formula & symmetry & case & functional & remark & result & measured \\
\hline
ordered RbAuI$_{1.5}$Cl$_{1.5}$ & Fmm2 & - & BLYP+D3 & - & electron band mass 0.15 mₑ & - \\
MgSnSeTe & P-6m2 & - & r²SCAN+rVV10 & - & volume 35 Å³/atom & - \\
GeInSb$_{3}$Te$_{7}$ & P3m1 & - & LDA & - & near-Fermi-level density of states (DOS, window half-width ≈ 0.4 eV) 0.215 states/eV per atom & - \\
Au$_{3}$Ag$_{2}$In$_{2}$Bi$_{3}$ & C2/m & sheared by +3% between the [100] and [010] axes & PBEsol & - & calculated VBM–CBM gap 0.0 eV & - \\
zinc-blende CdTe & F$\bar{4}$3m & +1.6% [001] uniaxial strain & PBE & - & frequency of the lowest Γ-point optical mode (negative values denote imaginary frequencies) 129.9 cm^-1 & - \\
Al3As2Sb & P3m1 & - & r2SCAN & - & elastic-constant Debye temperature T$_{D}$ 360.8 K & - \\
V$_{2}$O$_{5}$ & I4/mmm & - & PBEsol & - & formation energy -2.2 eV per atom & V2O5 (Pmmn): formation enthalpy = -1552 kJ/mol (298 K) \\
CdCl$_{2}$ & R$\bar{3}$m & - & r²SCAN+D3(BJ) & - & volume 25 Å³/atom & volume = 24.94 Å³/atom (diffraction) \\
CoVRhO4 & Imma & - & r2SCAN & - & largest atomic spin magnetic moment 2.590 μB & - \\
AlB2-type WB$_{2}$ & - & - & BLYP & - & elastic stiffness coefficient c$_{13}$ 205.2 GPa; elastic stiffness coefficient c$_{33}$ 352.7 GPa; elastic stiffness coefficient c$_{44}$ 89.26 GPa; VRH Poisson's ratio 0.302; longitudinal sound velocity v$_{l}$ (polycrystalline) 6.114 km s⁻¹; shear sound speed (polycrystalline) 3.253 km s⁻¹ & - \\
o-HfO$_{2}$ & Pca2$_{1}$ & - & r2SCAN & - & volume 11 Å³/atom & HfO2 (P21/c): volume = 11.53 Å³/atom (diffraction) \\
Ge5C7 & P3m1 & -1% biaxial strain in the (0001) plane & rVV10 & - & volume 12 Å³/atom & - \\
ordered Hg$_{0.5}$Zn$_{0.5}$S$_{0.5}$Se$_{0.5}$ & R3m & -3.6% [0001] uniaxial strain & PET-OMAD-S (machine-learned potential) & without LO-TO splitting & highest optical phonon frequency at Γ 278 cm^-1 & - \\
Cs$_{3}$Ni$_{2}$F$_{7}$ & I4/mmm & - & r2SCAN & - & magnetic moment per atom 0.0 μ_B/atom & - \\
ordered Ta$_{0.5}$Nb$_{0.5}$P & Pc & (001)-plane biaxial strain: +1.5% & PBEsol & - & a 4.758 Å; cell length b 4.758 Å; unit-cell parameter c 6.051 Å; D$_{calc}$ 8.854 g cm⁻³; mean nearest-neighbor separation 2.519 Å; minimum distance from P to its nearest neighbors 2.518 Å & - \\
MgZn$_{2}$O$_{3}$ & C2/m & +1.5% biaxial strain parallel to (001), zero out-of-plane strain & MACE-MPA-0 (machine-learned potential) & - & ΔE vs. the undeformed cell 5.472 meV per atom; average of the two in-plane principal stresses (tension taken as positive) 5.627 GPa & - \\
AgAuS & Fddd & - & PBEsol & - & volume 20 Å³/atom & - \\
h-BN & - & (0001)-plane biaxial strain: -1.2% & vdW-DF-cx & - & calculated VBM–CBM gap 3.2 eV & unstrained BN (hexagonal, P63/mmc): band gap = 6.4 eV (approximate) \\
AsB$_{3}$O$_{6}$ & C2 & +2% [001] uniaxial strain & LDA & - & hole eff. mass (directional harmonic avg.) 3.107 mₑ; ΔE vs. the undeformed cell 1.832 meV per atom; uniaxial tensile stress (negative in compression) 3.374 GPa & - \\
Au6AsPO8 & P23 & - & PBEsol & doubtful & near-Fermi-level density of states (DOS, window half-width ≈ 0.4 eV) 0.353 states/eV per atom & - \\
A15 Mo$_{3}$Al & Pm$\bar{3}$n & (001)-plane biaxial strain: -2.4% & LDA (VWN) & - & near-Fermi-level density of states (DOS, window half-width ≈ 0.2 eV) 0.399 states/eV per atom & - \\
BiSbSe3 & R3m & - & PBE+D3(BJ) & - & D$_{calc}$ 6.928 g cm⁻³; mean nearest-neighbor separation 2.865 Å; a 4.085 Å; unit-cell parameter c 28.24 Å; average distance from the Se site to its first coordination shell 2.929 Å & - \\
ScSbSeTe2 & - & sheet & LDA & doubtful & ionization potential 5.8 eV & - \\
Hf2Ti2VN5 & R-3m & - & PET-OMAD-S (machine-learned potential) & - & frequency of the lowest Γ-point optical mode (negative values denote imaginary frequencies) 102.0 cm^-1 & - \\
WO3 & Pbca & +2% uniaxial strain along [001] & PBE & - & longest center-to-vertex distance in the O coordination polyhedron 1.919 Å & - \\
Zr$_{2}$Ge$_{2}$PCl & P4mm & - & PET-MAD-S 1.6 (machine-learned potential) & - & volume 18 Å³/atom & - \\
beta-InSe & - & (0001)-plane biaxial strain: +0.5% & HSE06@PBE & - & calculated VBM–CBM gap 0.9 eV & InSe (P63/mmc): band gap = 1.34 eV (as the energy of the lowest free exciton, at 17 K, by optical absorption, on a single crystal) \\
InAl3O6 & R3 & -1% biaxial strain in the (0001) plane & PBEsol & - & volume 9 Å³/atom & - \\
In$_{2}$SiGeO$_{7}$ & Cm & +1.6% [001] uniaxial strain & HSE06@PBE & - & calculated direct band gap 4.248 eV & - \\
ordered Sc$_{0.6}$In$_{0.4}$N & R$\bar{3}$m & +1% [0001] uniaxial strain & PBEsol & - & calculated VBM–CBM gap 0.5 eV & - \\
zincite (ZnO) & - & +3% biaxial strain parallel to (0001), zero out-of-plane strain & WC & - & calculated direct band gap 0.845 eV & unstrained ZnO (P63mc): band gap = 3.2 eV (bulk) \\
CuO & P4$_{2}$/mmc & +2% [100] uniaxial strain & PET-OMat-S (machine-learned potential) & - & ΔE vs. the undeformed cell 2.129 meV per atom; uniaxial tensile stress (negative in compression) 3.001 GPa & - \\